First-principles data

| crystal | space group | case | measured | theory | result |
|---|---|---|---|---|---|
| half-Heusler ZrNiGe | - | - | - | rev-vdW-DF2 | theoretical density 7.34 g/cm3; energy above the convex hull of competing phases -59 meV/atom |
| Cs8Mg3Cd9Te4S12 | #7 | - | - | r2SCAN+rVV10 | cell volume per atom 31 Å³/atom |
| ScCu4P2(211) surface | #136 | - | - | RPBE | Ead of H using RPBE -0.37 eV; CH3 adsorption energy using the revised PBE functional of Hammer, Hansen and Nørskov 0.74 eV; RPBE-calculated ΔE_ads(H) − ΔE_ads(CH3) -1.11 eV |
| Pb3VO4(PO4) | #160 | - | - | HSE06 | calculated minimum direct energy gap 4.49 eV; calculated E_gap with SO coupling 3.88 eV |
| LaN (lanthanum nitride) | #129 | - | - | HSE06 | calculated minimum direct energy gap 0.71 eV; calculated E_gap with SO coupling 0.58 eV |
| Ni38TeO40 | #8 | - | - | r2SCAN+U | theoretical density 6.71 g/cm3; energy above the convex hull of competing phases 40 meV/atom |
| MgMnO3 | #148 | - | - | HSE06 | cell volume per atom 10 Å³/atom |
| Cd2Al4S7 | #35 | - | - | G0W0 with spin-orbit coupling | calculated electronic band gap 3.2 eV |
| Er4WN4 | #129 | - | - | r²SCAN | bulk modulus B0 195 GPa |
| Sc2Co2In | #127 | - | - | r²SCAN | ΔEf -0.3 eV per atom |
| YCdPSe | #156 | - | - | r2SCAN+rVV10 | bulk modulus B0 69 GPa |
| Co2Rh2Ga3Al | Pn-3m | - | - | r²SCAN | ΔEf -0.5 eV per atom |
| Ti3Cu2C2 | #166 | - | - | r²SCAN | calculated electronic band gap 0.0 eV |
| Cu2SiTe2Se | #36 | - | - | r2SCAN+rVV10 | theoretical density 5.69 g/cm3; energy above the convex hull of competing phases 63 meV/atom; E_coh 3.61 eV per atom |
| YCuSe2(01-12) surface | #156 | - | - | r²SCAN | surface energy γ 0.5 J m⁻² |
| ScZr2CN2 | P-3m1 | - | - | r²SCAN | theoretical density 6.08 g/cm3; energy above the convex hull of competing phases 3 meV/atom; E_coh 7.19 eV per atom; electronic density of states at the Fermi level N(EF) 0.15 per eV per atom |
| Mg2CuZn3 | #212 | - | - | r²SCAN | theoretical density 5.55 g/cm3; energy above the convex hull of competing phases -14 meV/atom; E_coh 2.15 eV per atom; electronic density of states at the Fermi level N(EF) 0.21 per eV per atom |
| Cd3ZnTe2Se2 | Pmn21 | (230) surface | - | the study of adsorption in HSE06 (starting from r2SCAN+rVV10's structures) | DFT-HSE06 adsorption energy of atomic oxygen 2.10 eV; DFT-HSE06 adsorption energy of atomic sulfur 0.82 eV; oxygen adsorption energy minus sulfur adsorption energy with the HSE06 hybrid functional 1.28 eV |
| ThSi (thorium monosilicide) | #62 | - | - | r2SCAN+rVV10 | G-modulus 40 GPa; Young modulus 107 GPa |
| Cs3MgI5(100) surface | #140 | - | - | r2SCAN+rVV10 | ionization potential 5.4 eV |
| Hf16Ni31HgAl16 | Cm | - | - | r²SCAN | ΔEf -0.6 eV per atom |
| CdS (cadmium(II) sulfide) | #194 | - | CdS (greenockite, P63mc): formation enthalpy -161.9 kJ/mol, or -0.839 eV/atom (298.15 K) | r2SCAN+rVV10 | ΔEf -0.7 eV per atom |
| AlB2-type magnesium diboride | #191 | - | - | r2SCAN+rVV10 | net magnetic moment μ 0.0 μ_B/atom |
| La6Cu7GaO14 | #148 | - | - | PBEsol | G-modulus 28 GPa; Young modulus 77 GPa |
| LiBe2GaSe4(112) surface | #82 | - | - | r²SCAN | surface energy γ 0.7 J m⁻² |
| BiAlWO6 | P3 | N on O's site | - | r2SCAN, against HSE06's band edges | depth of the donor charge transition level from the CBM 2.65 eV; dopant acceptor ionisation energy from the valence-band edge 0.71 eV; distance of the deepest charge transition level from the closer band edge 0.71 eV |
| hexagonal GST-147 | - | - | formation enthalpy -135.32 kJ/mol, or -0.11687 eV/atom (layered tetradymite-like, 298 K, silver-saturated, extrapolated from 455-505 K, EMF of galvanic cells) | r2SCAN+D4 | ΔEf -0.1 eV per atom |
| LiAlGeSe4 | #82 | - | - | derived from HSE06, and from the study of doping limits (r2SCAN+rVV10, against HSE06's band edges) | width of the Fermi-level window between the doping limits 1.24 eV |
| MgAl2C2 | #156 | - | MgAl2C2 (P-3m1): volume 11.49 Å³/atom (298 K, diffraction) | r²SCAN | cell volume per atom 12 Å³/atom |
| Fe6GeSi | #187 | - | - | r²SCAN | cell volume per atom 12 Å³/atom |
| MgTiN2 | #166 | - | - | PBEsol | ΔEf -1.5 eV per atom |
| Sr5Rh16O32 | #1 | - | - | r²SCAN | cell volume per atom 12 Å³/atom |